1. ThPt2 (I4/mmm), (100) surface, 8.3 Å film: r²SCAN theoretical band gap 0.00 eV [experiment: bulk ThPt2 (I4/mmm): band gap 0 eV (metallic, no gap)]
2. CaLa3Te4 (Cmmm), neutral Te-site vacancy (VTe) (next to 2 Ca and 4 La), calculated in a cell of 32 atoms: GGA-PBEsol average DOS within approximately ±0.4 eV of the Fermi level 0.651 states/eV per atom
3. lacunar spinel Mo4GaS8 (F-43m), W on the Mo site (WMo), 6.25% W-doped: HSE highest spin magnetic moment among all atomic sites 0.212 μB
4. Mo4S5Se2Te, sheet: HSEsol (remark: doubtful: the step to a band edge, which was taken from another method's bands, may not hold here) theoretical largest eigenvalue gap in the neighborhood of the Fermi level 2.182 eV, theoretical occupied-unoccupied gap 2.182 eV
5. Ta2NbFe9 (R-3m), neutral Nb-on-Fe antisite (NbFe) (site 2 of 3), 36-atom supercell, elemental reference states: BEEF-vdW (remark: doubtful: it includes the strain energy of another functional's geometry) formation enthalpy 0.58 eV
6. GaAl4B3N8 (Cm), neutral N-site vacancy (VN) (site 3 of 8), 32-atom supercell, elemental reference states: PET-OMat-S (machine-learned potential) formation enthalpy 3.50 eV
7. Pt2NiCu9 (P-3m1), (0001) facet, 12.5 Å thin film: r2SCAN+rVV10 average DOS within approximately ±0.2 eV of the Fermi level 0.420 states/eV per atom
8. Hf3Ti3Ge2Si (P31m), neutral Ge-on-Ti antisite (GeTi), 27-atom supercell, elemental reference states: r²SCAN formation enthalpy 1.48 eV
9. Ga2GeSe (I-42d): GGA-PBEsol stiffness matrix element C13 41.57 GPa, stiffness matrix element C33 88.98 GPa, stiffness matrix element C44 40.67 GPa, VRH Poisson's ratio 0.264, longitudinal sound velocity vl (polycrystalline) 4.424 km s⁻¹, speed of sound (shear waves, polycrystal) 2.506 km s⁻¹
10. InGa2AlSb4 (I-42m), B substituting for Al, 1 in 5: PET-MAD-S 1.6 (machine-learned potential) substitutional energy 1.76 eV
11. Ca3GaO (Pm-3m), Cd on the Ga site (CdGa), 1 of 8 replaced: SevenNet-l3i5 (machine-learned potential) substitutional energy 0.44 eV
12. LaAuN (P4/nmm): PET-OMat-S (machine-learned potential) modulus of rigidity (Hill average) 44.60 GPa, aggregate Young's modulus Y (VRH) 117.1 GPa, stiffness matrix element C11 165.1 GPa, stiffness matrix element C12 81.77 GPa, stiffness matrix element C13 68.08 GPa, stiffness matrix element C33 170.4 GPa
13. Hf2Mn3Fe, (10-10) film, ~12 Å thick, indexed on the ordered crystal's axes, outermost Mn replaced by Ti: BLYP vacuum work function 2.78 eV
14. PuB12 (Fm-3m), (001) facet, 3.7 Å thin film: GGA-PBEsol E_surf 3.98 J/m^2
15. YRuGa5 (P4/mmm), Ag on the Ru site (AgRu), 1 of 4 replaced: r²SCAN average DOS within approximately ±0.4 eV of the Fermi level 0.304 states/eV per atom
16. CsCaMnCl6 (C2), neutral Cs interstitial, 27-atom cell, from the pure elements: GGA-PBEsol formation enthalpy -2.71 eV
17. Ge2Si (C2), (100) facet, H-terminated 8.3 Å slab: HSE ionization potential 5.44 eV
18. In2Sn3S7 (P2_1/m), neutral Sn-site vacancy (VSn) (site 1 of 3), 48-atom supercell, elemental reference states: r2SCAN+rVV10 (remark: doubtful: it includes the strain energy of another functional's geometry) formation enthalpy 1.47 eV
19. Ti3WSi8 (C222), neutral Ti-site vacancy (VTi) (site 1 of 2), calculated in a cell of 24 atoms: HISS+SOC average DOS within approximately ±0.4 eV of the Fermi level 0.219 states/eV per atom
20. TiRhPdGa (I-4m2), neutral Ga-site vacancy (VGa), calculated in a cell of 32 atoms: r2SCAN+SOC (remark: doubtful: the average over energy may be far from the value at the Fermi level itself, and can even change the other way) average DOS within approximately ±0.4 eV of the Fermi level 0.429 states/eV per atom
21. Cs2Au2SnS4 (C2/c): HSE theoretical largest eigenvalue gap in the neighborhood of the Fermi level 3.186 eV, theoretical occupied-unoccupied gap 3.186 eV
22. Ir2Co4Pt (Imm2): OFR2 total magnetic moment per atom 0.77 Bohr magnetons per atom
23. CaZn2GaSi (I-4m2), Pb on the Ga site (PbGa), 1 of 5 replaced: GGA-PBEsol average DOS within approximately ±0.4 eV of the Fermi level 0.261 states/eV per atom
24. Li2UBr6 (P-31c), sheet, 2-layer-thick film: rVV10 (remark: not the ground state; doubtful) mh* (harmonic average over directions) 5.561 m₀